Within WC, TaZrTi₂Si₄ in No. 47 is found to have a theoretical band gap of 0.00 eV.
In₃GaN₃As in No. 156 was studied in GFN1-xTB (tight binding) (remark: doubtful: the cell is unstable against strain in DFT), where its bulk modulus equals 70 GPa.
Within DFT (r2SCAN), VTiSi₂ in No. 65 (+3% uniaxial strain along [001]) is found to have a longest distance from Si to its first shell of neighbours of 2.888 Å and a mean transverse strain of -1.200 %.
CsRbSn₂Cl₆ in No. 123 was studied in DFT (PBEsol), where its theoretical band gap equals 0.53 eV.
Within r2SCAN+rVV10, LaBiAl₂O₆ in No. 44 is found to have a theoretical band gap of 3.81 eV.
anatase titanium(IV) oxide was studied in PBE0, where its theoretical smallest direct gap equals 4.650 eV. In experiments on it, the smallest direct gap is 3.5 eV (anatase).
KSc₂CuO₄ in No. 12 (at 2 GPa) was studied in DFT (PBEsol), where its volume equals 13.0 Å³/atom.
Within PET-OMAD-S (machine-learned potential), GeSi2N4 in Pm (-1.5% uniaxial strain along [010]) is found to have a volume of 11.0 Å³/atom.
Within DFT (PBE), Hg₅S₂Se₂Te in No. 21 is found to have a volume of 30.6 Å³/atom.
cubic zirconium(IV) oxide (at 9 GPa) was studied in DFT (PBEsol), where its theoretical band gap equals 3.40 eV. When ZrO2 (cubic fluorite, Fm-3m) at ambient pressure is measured, the band gap is 5.8 eV (indirect).
Within PBE+D3(BJ), ScInGeS in No. 156 is found to have a lowest optical phonon at the zone centre (negative if imaginary) of 79.20 cm⁻¹.
Within rev-vdW-DF2, Pb₂OF₂ in No. 12 (on the lattice of Sn2OF2) (remark: doubtful) is found to have a hole mass (harmonic mean over directions) of 0.875 m_e.
Ti₈CN₇ in No. 65 (+3% biaxial strain in the (001) plane, other dimensions held) was studied in DFT (PBE), where its density of states within about 0.4 eV of the Fermi level equals 0.439 states/eV per atom, its energy relative to the unstrained cell equals 33.37 meV/atom and its mean in-plane stress, positive in tension equals 17.17 GPa.
Within SevenNet-l3i5 (machine-learned potential), Hf₃Ti₅N₈ in No. 123 (remark: without LO-TO splitting) is found to have a highest zone-center phonon frequency of 583 cm-1.
rutile molybdenum(IV) oxide was studied in DFT (r2SCAN), where its density of states within about 0.2 eV of the Fermi level equals 0.196 states/eV per atom, its spin polarisation near the Fermi level equals 99.99 % and its largest spin moment on one atom equals 1.852 μB.
CsZnBr₃ in No. 194 was studied in DFT (PBEsol), where its formation energy equals -1.38 eV/atom.
Within DFT (LDA), VWO₅ in No. 107 (on the lattice of ZrWO5) is found to have a mean distance to the nearest neighbour of 1.892 Å and a mean distance from the V site to its 5 nearest neighbours of 1.924 Å.
Within DFT (LDA), CoNiCu₂ in No. 99 (-2.4% biaxial strain in the (001) plane) is found to have a density of states within about 0.2 eV of the Fermi level of 0.769 states/eV per atom, a mean Fermi velocity of 3.396 10⁵ m/s, a spin polarisation near the Fermi level of -42.86 %, a largest spin moment on one atom of 1.388 μB, an energy relative to the unstrained cell of 9.829 meV/atom and a mean in-plane stress, positive in tension of -6.499 GPa.
Hf2SSe2Te in P3m1 was studied in r2SCAN+D3(BJ), where its lattice constant a equals 3.768 Å, its lattice constant c equals 12.59 Å, its density equals 7.236 g/cm³, its mean distance to the nearest neighbour equals 2.660 Å, its shortest distance from Hf to its first shell of neighbours equals 2.559 Å and its longest distance from Hf to its first shell of neighbours equals 2.867 Å.
Within GW (G0W0 from PBE), rutile-type CaBr2 in P42/mnm (+2% uniaxial strain along [110]) is found to have a theoretical smallest direct gap of 6.759 eV.
Within DFT (PBE), PtSn₂ in No. 139 (on the lattice of PtBi2) is found to have a theoretical band gap of 0.00 eV.
Within DFT (LDA), KLiTa₂O₆ in No. 25 (remark: doubtful: it includes the strain energy of another functional's geometry) is found to have a formation energy of -2.98 eV/atom.
GeSi2 in I-4m2 was studied in GFN1-xTB (tight binding), where its volume equals 22.7 Å³/atom.
WCl6 in Im-3m (-0.5% biaxial strain in the (001) plane) was studied in r2SCAN+rVV10, where its energy relative to the unstrained cell equals 0.412 meV/atom and its mean in-plane stress, positive in tension equals -0.137 GPa.
Within PBE+U+D3(BJ), double perovskite Sr₂ZnTeO₆ in No. 87 is found to have a theoretical smallest direct gap of 1.781 eV. As measured, Sr2ZnTeO6 (C2/m) has a band gap of 4.14 eV (powder, 298 K, diffuse reflectance).
Within DFT (PBE), rock-salt PbSe in Fm-3m (-2% biaxial strain in the (111) plane) (remark: without LO-TO splitting) is found to have a highest zone-center phonon frequency of 48 cm-1. In the lab, unstrained PbSe (rock-salt, Fm-3m) shows a zone-centre TO phonon of 5.5 meV.
InGaSc₂N₄ in No. 111 (on the lattice of InGaAl2N4) was studied in DFT (PBE), where its lowest optical phonon at the zone centre (negative if imaginary) equals 117.9 cm⁻¹ and its mean electronic relative permittivity equals 6.484.
Within DFT (LDA), hexagonal graphite (carbon) (+3% biaxial strain in the (0001) plane, other dimensions held) (remark: without LO-TO splitting) is found to have a highest zone-center phonon frequency of 1391 cm-1. Measurements on unstrained C (graphite, P63/mmc) find a highest zone-centre phonon of 1588 cm⁻¹ (E2u intralayer mode, IR active, infrared reflectance).
Pt₂Cu₂InAl in No. 187 was studied in DFT (PBE), where its density of states at the Fermi level equals 0.295 states/eV per atom.
Li₂InPTe in No. 123 was studied in PET-OMat-S (machine-learned potential) (remark: without LO-TO splitting), where its highest zone-center phonon frequency equals 432 cm-1.
InAs (indium monoarsenide) (-1% biaxial strain in the (001) plane) was studied in GFN1-xTB (tight binding), where its lowest optical phonon at the zone centre (negative if imaginary) equals 229.9 cm⁻¹.
Within PET-MAD-S 1.6 (machine-learned potential), SrIn2P2 in P63/mmc is found to have a lowest optical phonon at the zone centre (negative if imaginary) of 34.84 cm⁻¹.